First-principles data

1. monoclinic Mn2TiS4 (Cm, monoclinic): r2SCAN meta-GGA average volume per atom 19 A^3/atom
2. monoclinic Cs2KInCl4 (Cm, monoclinic): EV93 electron band mass 1.21 mₑ
3. hexagonal TiWInC (P63mc, hexagonal): HSE06 hybrid DFT elastic constant C33 309.6 GPa, elastic constant C44 117.0 GPa, Poisson's ratio (Voigt–Reuss–Hill average) 0.229, longitudinal wave velocity of the polycrystalline aggregate 5.692 km/s, transverse elastic wave velocity in the polycrystal 3.376 km/s, θ_D from elastic constants 457.1 K
4. rhombohedral V3Cr3Ge2 (R32, rhombohedral): GGA-PBEsol formation energy per atom -0.3 eV/atom
5. ThCr2Si2-type NpFe2Ge2: GGA-PBEsol (remark: doubtful) formation energy per atom -0.1 eV/atom
6. cubic lithium antimony hexafluoride (LiSbF6) (Fm-3m, cubic): GGA-PBEsol low-frequency dielectric constant 5
7. rhombohedral AsAt3 (R-3, rhombohedral): rev-vdW-DF2 elastic constant C13 7.85 GPa, elastic constant C33 22.84 GPa, elastic constant C44 6.85 GPa, Poisson's ratio (Voigt–Reuss–Hill average) 0.255
8. hexagonal Zr2Ir2SnAl (P-6m2, hexagonal), at the lattice parameters of Zr2Ir2GaAl: HSE03 electronic density of states near the Fermi level (within about 0.2 eV) 0.511 states/eV per atom
9. orthorhombic CrIn2Se2S2 (Imma, orthorhombic), spin-restricted: r2SCAN meta-GGA a 7.359 Å, lattice parameter b 7.741 Å, lattice parameter c 11.02 Å, calculated density 5.331 g/cm3, average distance from each atom to its closest neighbor 2.462 Å
10. triclinic B5P2AsSb2 (P1, triclinic), P1-ordered, unlike-pair fraction 56%: r2SCAN meta-GGA orientationally averaged effective hole mass (harmonic average) 0.259 mₑ, energy difference ΔE with respect to the C2 ordered configuration 6.925 meV per atom
11. trigonal Ti5TaSiC3 (P3m1, trigonal): DFT-LDA formation energy per atom -0.6 eV/atom
12. cubic Cr4PdAlS8 (F-43m, cubic), up-up-down-down antiferromagnetic order: HSE06 hybrid DFT total magnetic moment per atom 0.0 μB/atom
13. rock-salt mercury(II) telluride, pressurized to 3 GPa: WC average volume per atom 26 A^3/atom; vs experiment: HgTe (F-43m) at ambient pressure: volume 33.50 Å³/atom (diffraction)
14. trigonal TaSn2Pt2Se10 (P-3m1, trigonal), ε_[1-100] = -0.8%, uniaxial: DFT-LDA electronic density of states near the Fermi level (within about 0.4 eV) 0.229 states/eV per atom
15. orthorhombic MgZr6Al (Cmmm, orthorhombic), ordered variant in P4/mmm: GGA-PBEsol electronic density of states near the Fermi level (within about 0.4 eV) 0.923 states/eV per atom
16. BaLaSe2F (P4/nmm): HSE06 hybrid DFT a 4.344 Å, lattice parameter c 15.10 Å, calculated density 5.280 g/cm3, average distance from each atom to its closest neighbor 2.768 Å
17. RhAgP2O8 (C2/m), +3% biaxial strain in the (001) plane: PBEsol+SOC electronic density of states near the Fermi level (within about 0.4 eV) 0.530 states/eV per atom, maximum local spin moment 0.039 μB
18. rhombohedral SrBi2S4 (R-3m, rhombohedral): rev-vdW-DF2 calculated minimum direct energy gap 0.950 eV
19. trigonal La2Y3LuO9 (P3m1, trigonal): GGA-PBEsol formation energy per atom -3.6 eV/atom
20. hexagonal MgZnSe2 (P-6m2, hexagonal): GGA-PBEsol formation energy per atom -0.8 eV/atom
21. rhombohedral CS14 (R-3m, rhombohedral), pressurized to 0.5 GPa: HSE06+D3 electron band mass 0.60 mₑ
22. triclinic C8H8OS2 (P-1, triclinic), biaxially strained by +0.5% in the (001) plane: HSE06+D3(BJ) electron band mass 4.26 mₑ
23. monoclinic Hf4Se5S3 (Pm, monoclinic), Pm-ordered, unlike-pair fraction 54%: r²SCAN+D3(BJ) average volume per atom 25 A^3/atom
24. orthorhombic diindium trioxide (In2O3) (Cmc21, orthorhombic), biaxially strained by +3% in the (001) plane: HSEsol electron band mass 0.29 mₑ; vs experiment: unstrained In2O3 (cubic, Ia-3): electron mass 0.3 m_e
25. Ir4PtNi (Pm): HSE06 hybrid DFT calculated electronic band gap 0.0 eV
26. orthorhombic ZrTi5Ga2O2 (Amm2, orthorhombic): vdW-DF-cx (remark: doubtful: it includes the strain energy of another functional's geometry) formation energy per atom -1.5 eV/atom
27. cubic Fe6PtPd (Fm-3m, cubic): GGA-PBEsol average volume per atom 12 A^3/atom
28. orthorhombic TlTaF8 (Amm2, orthorhombic): WC electron band mass 0.43 mₑ
29. tetragonal TiMnRh2 (P4/mmm, tetragonal): PET-OMat-S (machine-learned potential) (remark: not the ground state) average volume per atom 14 A^3/atom
30. tetragonal Pb3CdSe4 (P4/mmm, tetragonal), biaxially strained by -1% in the (100) plane: MACE-MPA-0 (machine-learned potential) E_strained − E_unstrained 1.444 meV per atom, average in-plane stress (tensile positive) -0.814 GPa
31. tetragonal Ba2CoCuN (P4/mmm, tetragonal): r2SCAN meta-GGA average volume per atom 23 A^3/atom
32. VPt3Zn2 (P4/mmm): r²SCAN-L electronic density of states near the Fermi level (within about 0.2 eV) 0.546 states/eV per atom